DFT results

optB88-vdW predicts that Cu3Au-type VIr3 ([001] axis strained by +3%, remaining dimensions unchanged) has a lowest zone-centre optic mode frequency (negative when imaginary) of 74.04 cm⁻¹.

HSE06+D3(BJ) predicts that VSnS2Se2 (space group #164) (-1% (0001) biaxial strain) has a largest local spin magnetic moment μ_spin of 1.299 Bohr magnetons, an elastic strain energy of 2.100 meV atom⁻¹ and a mean in-plane stress σ∥ (positive = tensile) of -1.640 GPa.

Experiment gives unstrained SrSnO3 (perovskite, Pnma) a static permittivity of 18 (ceramic, 293 K, at 1 MHz). DFT (r2SCAN) gives SrSnO3 (space group #74) (shear strain of +2.25% between the [010] and [100] directions) a static dielectric constant κ of 17.7.

DFT (r2SCAN) gives inverse Heusler Ti2CoSi a volume per atom of 13.4 Å³/atom.

EAM (force field) gives Ag10PtAu (space group Fmmm) (-1.5% biaxial strain in the (100) plane) (remark: without LO-TO splitting) a highest phonon wavenumber at q = 0 (without LO–TO splitting) of 185 cm⁻¹.

DFT (PBEsol) gives PtSTe (space group #216) a volume per atom of 24.7 Å³/atom.

DFT (PBEsol) gives Ga4In2PSb5 (space group #156) a volume per atom of 29.1 Å³/atom.

DFT (PBEsol) predicts that MgAl2SeS3 (space group Cm) has a static dielectric constant κ of 7.7.

r2SCAN-L gives Cu2ZnSiO4 (space group #12) a calculated minimum direct energy gap of 1.748 eV.

DFT (r2SCAN) gives Ba2TlSbO6 (space group #87) a hole effective mass (harmonic mean over directions) of 1.584 mₑ.

Measurements on unstrained AgGaO2 (3-layer polytype, R-3m) find a band gap of 2.5 eV (powder, diffuse reflectance). evGW@r2SCAN predicts that α-AgGaO2 (space group #166) (shear strain of +2.25% between the [1-100] and [11-20] directions) has a calculated VBM–CBM gap of 2.32 eV.

hybrid DFT (HSE06) predicts that LuAl (space group Pm-3m) (-0.8% uniaxial strain along [001]) (remark: without LO-TO splitting) has a highest phonon wavenumber at q = 0 (without LO–TO splitting) of 234 cm⁻¹.

DFT (r2SCAN) predicts that RuCuTi2 (space group #225) (remark: without LO-TO splitting) has a highest phonon wavenumber at q = 0 (without LO–TO splitting) of 260 cm⁻¹.

DFT (LDA) gives VMoNbS6 (space group #8) (-2% (001) biaxial strain) a volume per atom of 16.2 Å³/atom.

PET-MAD-S 1.6 (machine-learned potential) predicts that rock salt ScN (space group #225) (under uniaxial strain of +3% in the [111] direction) has an elastic strain energy of 12.55 meV atom⁻¹ and a stress along the uniaxial loading direction (positive for tension) of 11.91 GPa.

optB88-vdW predicts that P2S3 (space group #62) has an electron effective mass m* of 0.35 mₑ.

hybrid DFT (HSE06) gives In4Al3As2P5 (space group #160) a ΔHf of -0.46 eV/atom.

optB86b-vdW predicts that NiAgCu2 (space group P4mm) has a volume per atom of 12.8 Å³/atom.

PET-MAD-S 1.6 (machine-learned potential) gives In4NP2As (space group #6) a volume per atom of 23.4 Å³/atom.

DFT (PBEsol) predicts that Hf4Nb4ZnIn (space group #65) has a density of 11.03 g cm⁻³, a mean nearest-neighbor separation of 2.881 Å, a lattice parameter along the a axis of 4.741 Å, a unit-cell edge length b of 16.96 Å, a unit-cell parameter c of 4.739 Å and an average distance d_avg from In to the 14 nearest atoms of 3.147 Å.

DFT (PBEsol) gives CsRbThBaS4 (space group #10) a Debye temperature ΘD from the average sound velocity of 217.5 K.

DFT (r2SCAN) gives LiZrPdGa (space group F-43m) a volume per atom of 15.6 Å³/atom.

vdW-DF gives Ta4VC2N3 (space group #156) a DOS near EF (about ±0.2 eV) of 0.516 states/eV per atom.

DFT (LDA) predicts that AlNiPt2 (space group #123) (remark: doubtful: it includes the strain energy of another functional's geometry) has a ΔH_mix relative to NiPt (P4/mmm) and AlPt (P4/mmm) of -179.9 meV atom⁻¹.

vdW-DF2 predicts that BeCdZn2S4 (space group #38) has a hole effective mass (harmonic mean over directions) of 0.447 mₑ.

WC gives LiHg2BSe4 (space group #82) (-3% (001) biaxial strain) an elastic strain energy of 9.399 meV atom⁻¹ and a mean in-plane stress σ∥ (positive = tensile) of -2.218 GPa.

PET-OMAD-S (machine-learned potential) predicts that Sr2Sn (space group Fm-3m) (remark: without LO-TO splitting) has a highest phonon wavenumber at q = 0 (without LO–TO splitting) of 114 cm⁻¹.

DFT (PBEsol) gives La2Rh4NiPdB2 (space group #139) a polycrystalline longitudinal elastic wave velocity vl of 5.119 km/s, a shear sound speed (polycrystalline) of 2.480 km/s and a Debye temperature ΘD from the average sound velocity of 337.1 K.

DFT (PBEsol) gives AgHgBi2As2 (space group #6) a bulk elastic modulus of 56 GPa.

PET-OMat-S+D3(BJ) (machine-learned potential) gives tetradymite Te2Bi2S a ΔHf of -0.33 eV/atom.

optB88-vdW predicts that CsRbAu2F8 (space group #44) (remark: doubtful: it includes the strain energy of another functional's geometry) has a ΔHf of -1.91 eV/atom.

MACE-MPA-0+D3(BJ) (machine-learned potential) predicts that Ga4SeS5 (space group #8) has a volume per atom of 20.6 Å³/atom.